Formula	Space group	System	experiment	Functional	Volume [Å³ per atom]
cubic ScCu4Si	F-43m	-	-	r2SCAN	13.4
cubic CsCoMoCl6	F-43m	-	-	r2SCAN+U	27.3
tetragonal Mn2FeRhPt2	P4/nmm	-	-	r2SCAN	14.3
rhombohedral LuMgGaO4	R3m	-	-	r2SCAN	11.9
hexagonal Ti5Sn3	P6_3/mcm	-	volume = 19.13 Å³/atom (diffraction)	r2SCAN	19.0
orthorhombic Ti3Mo2S2	Imm2	-	-	r2SCAN	15.4
Rb3SnF5	I4cm	-	-	PBE	23.3
double perovskite K2LiScF6	-	-	-	r2SCAN0	13.2
triclinic LiHf2AsS3	P-1	spin-unpolarized	-	r2SCAN	21.5
triclinic PdSe2Br6	P-1	-	-	r2SCAN+rVV10	30.2
orthorhombic Mg6CoNi2	C222	-	-	PBE	17.2
tetragonal La2Au2In	P4/mbm	-	-	PBE	27.1